First-principles data

Calculations on an atomically thin sheet of AsP [P2/m, monoclinic] (2-layer slab) with HSE06+D3(BJ) yield a computed lowest direct bandgap of 1.561 eV. In the lab, bulk AsP (alloy, Cmce) shows a band gap of 0.23 eV (FTIR absorption).

With revTPSS, we obtain for ordered MgGe₀.₅Si₀.₅O₃ [Cc, monoclinic] (remark: doubtful: it includes the strain energy of another functional's geometry) a heat of formation of -2.5 eV per atom.

With PET-OMat-S (machine-learned potential), we obtain for the (010) surface plane of CeCrS₃ [Pnma, orthorhombic] (thickness t = 5.6 Å) an E_surf of 0.8 J m-2.

Calculations on the Ge_{Ga} defect in Y₂PdGa [P4/mmm, tetragonal] (substitution level 1/8) with HSE12s yield a density of electronic states g(E) within roughly 0.4 eV on either side of the Fermi level of 0.461 states/eV per atom.

Calculations on the (100) surface of In3Ga2P5 [I-4m2] (6.0 Å film) with PBEsol yield an E_surf of 0.8 J m-2.

With r2SCAN, we obtain for a (001) surface slab of MnSi₂ (manganese disilicide) (approx. thickness 15 Å, Sn instead of the outermost Si) a density of electronic states g(E) within roughly 0.2 eV on either side of the Fermi level of 0.388 states/eV per atom, a spin polarization near the Fermi level of -39.13 % and a max. atomic spin moment m_s of 2.459 μ_B.

With TASK, we obtain for DyAg₂In [Fm3̄m, cubic] a density of electronic states g(E) within roughly 0.2 eV on either side of the Fermi level of 2.077 states/eV per atom, a Fermi-surface average of v_F of 1.373 10⁵ m/s, a spin polarization near the Fermi level of -85.79 % and a max. atomic spin moment m_s of 4.685 μ_B.

With HSE06, we obtain for BaPbOsO₆ [P312, trigonal] a length of lattice vector a of 5.662 Å and a c lattice constant of 5.488 Å.